First-principles data

Compound & Symmetry & System & observed & Functional & Volume [Å³ per atom] \\
\hline
C15 ThRu$_2$ & - & - & volume 18.67 Å³/atom (diffraction) & DFT-r2SCAN & 18.5 \\
Sc$_2$Ge$_2$Te$_5$ & P3m1 & - & - & rev-vdW-DF2 & 28.7 \\
Ti$_3$Ni$_3$Al$_2$ & Pm & - & - & SevenNet-0 (machine-learned potential) & 13.6 \\
Hf$_2$N$_2$O & C2/c & biaxial ε$_∥$ = -2%, (001) plane & - & DFT-PBEsol & 12.0 \\
Li$_2$InSn & Fm$\bar{3}$m & - & - & PET-OMAD-S (machine-learned potential) & 19.0 \\
diamond-structure Pb & - & - & Pb (Fm-3m): volume 30.32 Å³/atom (diffraction) & LAK & 46.5 \\
NbW2SnSi5 & Cm & - & - & DFT-r2SCAN & 14.8 \\
ZrRuAs & P$\bar{6}$2m & - & - & revTPSS & 16.2 \\
CsKH$_6$GeO$_6$ & R3 & - & - & DFT-PBEsol & 10.8 \\
Ti$_6$VC$_2$N$_5$ & R3m & biaxial ε$_∥$ = +1%, (0001) plane & - & PET-OMat-S (machine-learned potential) & 9.8 \\
SnSi3Ge4 & Amm2 & -1% biaxial strain in the (010) plane & - & DFT-PBE & 23.5 \\
TiMoAl$_4$ & P2/c & - & - & BLYP & 16.6 \\
ZnO & P42/mnm & +1% biaxial strain in the (001) plane & unstrained ZnO (P63mc): volume 11.90 Å³/atom (298 K, diffraction) & DFT-PBEsol & 12.5 \\
HfZrTiN3 & C2/m & - & - & MACE-MPA-0 (machine-learned potential) & 11.2 \\
Sc$_5$N$_4$P & R$\bar{3}$m & - & - & MACE-MPA-0 (machine-learned potential) & 12.7 \\
chalcopyrite ZnSnP$_2$ & I$\bar{4}$2d & - & - & WC & 22.3 \\
AgAuRe$_2$O$_8$ & I$\bar{4}$ & - & - & DFT-r2SCAN & 14.0 \\
W4Ag & I4/mmm & - & - & EAM (force field) & 16.4 \\
MgAuN & F$\bar{4}$3m & - & - & DFT-PBE & 14.5 \\
Zn$_2$SnGeN$_4$ & Pc & biaxial ε$_∥$ = -1%, (010) plane & - & DFT-PBE & 12.7 \\
Hf$_2$SiN$_4$ & Cc & - & - & SevenNet-0 (machine-learned potential) & 11.8 \\
ordered Ta$_{0.25}$Nb$_{0.75}$Bi & Pmm2 & pressurized to 1.5 GPa & - & DFT-PBE & 23.0 \\
ordered SnS$_{1.5}$Se$_{0.5}$ & Ima2 & - & - & PET-OMat-S (machine-learned potential) & 25.1 \\
CoNiAl2 & P2/m & - & - & DFT-PBE & 12.5 \\